| Crystal | Space group | Case | measured | Theory | Remark | Result |
|---|---|---|---|---|---|---|
| L12 PdCu₃ | Pm3̄m | [110] axis strained by +1.5%, remaining dimensions unchanged | - | OFR2 | - | total energy per atom referenced to zero strain 2.091 meV/atom; σ (uniaxial, tension positive) 3.829 GPa |
| C18H8N4O2 | C2/m | -2% uniaxial strain along [100] | - | rVV10 | doubtful | directionally averaged hole effective mass (harmonic mean) 1.842 m_e |
| PbHg3SSe3 | P3m1 | -4.5% biaxial strain in the (0001) plane, other dimensions held | - | GGA-PBEsol | - | total energy per atom referenced to zero strain 42.01 meV/atom; direction-averaged in-plane stress σip (positive for tension) -5.366 GPa |
| NbRu₆Si₅ | Cmmm | - | - | HSE03 | - | average DOS within approximately ±0.4 eV of the Fermi level 0.422 states/eV per atom |
| Ga2SeSTe | Cc | +4.5% shear strain between [010] and [001] | - | LAK | - | photon energy at which the absorption coefficient reaches 10 μm⁻¹ 2.868 eV; optical reflectance for 589 nm light 22.10 %; n(589 nm) 2.775; absorption index k at 589 nm 0.000; n(193 nm) 2.006; absorption index k at 193 nm 1.809 |
| Sc₆WO₁₂ | R3̄ | - | - | AM05 | - | calculated minimum direct band gap 3.350 eV |
| BeCuGaSe₃ | Cm | Cm-type order, 57% pairs of dissimilar atoms | - | HSE | - | mean atomic volume 20.4 Å³ per atom |
| TiReCo4 | F-43m | - | - | MACE-MPA-0 (machine-learned potential) | - | longitudinal sound velocity vl (polycrystalline) 5.682 km/s; speed of sound (shear waves, polycrystal) 3.008 km/s; θD^el 436.5 K |
| NiAs-type BaO | P6₃/mmc | biaxial ε∥ = -0.8%, (112̄0) plane | - | DFT-LDA | - | median optical transition energy 7.183 eV; total energy per atom referenced to zero strain 1.109 meV/atom; direction-averaged in-plane stress σip (positive for tension) -1.137 GPa |
| NaZnP | P6̄m2 | - | - | optB88-vdW | - | Hill shear modulus 17.31 GPa; Young's modulus (Voigt–Reuss–Hill average) 45.51 GPa; elastic constant C11 143.1 GPa; elastic constant C12 49.98 GPa; elastic constant C13 1.28 GPa |
| Co3Si | P63/mmc | +1.5% uniaxial strain along [1-100] | unstrained Co3Si (P63/mmc): a = 4.98, c = 4.07 Å (powder) | r²SCAN | - | lattice parameter a 4.942 Å; lattice constant c 3.897 Å; ρ 8.337 g/cm^3; average nearest-neighbor distance ⟨dNN⟩ 2.410 Å; shortest Co–neighbor distance in the first coordination shell 2.410 Å; largest Co–ligand distance in the first coordination shell 2.475 Å |
| WTiO₄ | I4₁md | biaxial ε∥ = +1.6%, (001) plane | - | r²SCAN | doubtful: the average over energy may be far from the value at the Fermi level itself, and can even change the other way | average DOS within approximately ±0.4 eV of the Fermi level 0.489 states/eV per atom |
| SrRuTeO6 | P312 | - | - | GGA-PBEsol | - | bulk modulus 101 GPa |
| K2NiF4-type Ca2GeO4 | I4/mmm | -0.75% biaxial strain in the (001) plane | unstrained Ca2GeO4 (Pnma): volume = 14.46 Å³/atom (295 K, diffraction) | revTPSS | - | mean atomic volume 11.7 Å³ per atom |
| MoIr₃Co₂ | P6̄m2 | - | - | PET-OMat-S (machine-learned potential) | - | Hill shear modulus 133.8 GPa; Young's modulus (Voigt–Reuss–Hill average) 340.0 GPa; elastic constant C11 451.4 GPa; elastic constant C12 159.5 GPa; elastic constant C13 140.5 GPa; elastic constant C33 437.9 GPa |
| Au₁₂Sn₃Sb | Fmm2 | - | - | SevenNet-l3i5 (machine-learned potential) | - | ΔEf -0.03 eV/atom |